1. Mn2SiTeO7 in Cm: RPBE net moment 0.73 μB/atom
2. CoNiI4 in C2/m, +3% biaxial strain in the (100) plane: vdW-DF-C09 net moment 0.51 μB/atom
3. PbFe2O4 in Ama2: DFT (PBE) (remark: not the ground state) net moment 1.43 μB/atom
4. CoCuNi in P3m1, on the lattice of CoPdNi: DFT (PBEsol) net moment 0.76 μB/atom
5. CrVS4 in P-6m2, +6.75% shear strain between [11-20] and [0001]: vdW-DF-C09 net moment 0.06 μB/atom
6. RbCuAlN2 in P-4m2: AM05 net moment 0.11 μB/atom
7. K2MnNiO3 in P2_12_12_1: r2SCAN meta-GGA net moment 1.00 μB/atom
8. MnCuF4 in Cmmm: r2SCAN meta-GGA net moment 0.67 μB/atom
9. MnP-type FeAs in Pnma: DFT (PBEsol) net moment 0.00 μB/atom
10. Mn2Co4SnSb in R-3m: LDA (VWN) net moment 1.33 μB/atom; vs experimental value: Co2MnSn0.5Sb0.5 (alloy, Fm-3m): saturation moment per atom = 1.315 μB (5 K, SQUID)
11. MnNbO2S2 in Pm, at 8 GPa: DFT (PBEsol) net moment 0.47 μB/atom
12. Co5Ag6Cu in P3m1, -3.6% biaxial strain in the (10-10) plane, other dimensions held: r2SCAN meta-GGA net moment 0.76 μB/atom